Simulation summary

When AuCdSb (F-43m) is calculated with DFT-PBE, the computed bandgap energy is 0.00 eV.
We ran DFT-PBEsol on the (11-20) surface of NbSiC2 (P3m1) (6.4 Å thick) and found that its computed bandgap energy is 0.00 eV.
When AlInN2 (Cm) is calculated with PBE+D3(BJ), the computed bandgap energy is 1.61 eV. In the lab, Al0.5In0.5N (alloy, wurtzite, P63mc) shows an optical gap of 2.56 eV (film, sputtered on sapphire, degenerate n-type 10^20-10^21 cm-3, Burstein-Moss shifted).
We ran HSE06@PBE on Cd2TeS (P-4m2) and found that its computed bandgap energy is 1.31 eV.
We ran HSE06@PBE on the (001) surface of MgHf2O5 (Cmcm) (10.4 Å thick) and found that its computed bandgap energy is 5.16 eV.
We ran r²SCAN+D3(BJ) on the (010) surface of GeSn2N4 (P21/m) (8.3 Å thick) and found that its computed bandgap energy is 0.40 eV.
When a sheet of Sn2NBr is calculated with HSEsol, the computed bandgap energy is 1.06 eV.
When Sn2GeZnO4 (Pm) is calculated with HSE06@PBE, the computed bandgap energy is 1.27 eV.
When HgZnSSe (R3m) is calculated with DFT-HSE06, the computed bandgap energy is 1.12 eV.
We ran WC on the (11-20) surface of Al3NPAs (P3m1) (5.5 Å thick) and found that its computed bandgap energy is 0.61 eV.
We ran DFT (LDA) on LaAgAl3 (I4mm) and found that its computed bandgap energy is 0.00 eV.
When CdZn2Se3 (P3m1) is calculated with DFT (LDA), the computed bandgap energy is 0.72 eV.
We ran DFT-HSE06 on the (0001) surface of trigonal Te (P3121) (14.0 Å film) and found that its computed bandgap energy is 0.00 eV. When bulk Te (P3121) is measured, the band gap is 0.33 eV.
When the (11-20) surface of SnSi5 (P3m1) (slab thickness 8.0 Å, H-passivated) is calculated with PBE0, the computed bandgap energy is 2.48 eV.
When NaNbO3 (C2/c) is calculated with DFT-r2SCAN, the computed bandgap energy is 4.17 eV. In the lab, NaNbO3 (Pbcm) shows a band gap of 3.78 eV (295 K, spectroscopic ellipsometry).
We ran DFT-r2SCAN on the (111) surface of antifluorite Mg2Sn (Fm-3m) (7.8 Å thick) and found that its computed bandgap energy is 0.74 eV. When bulk Mg2Sn (antifluorite, Fm-3m) is measured, the band gap is 0.21 eV (298 K).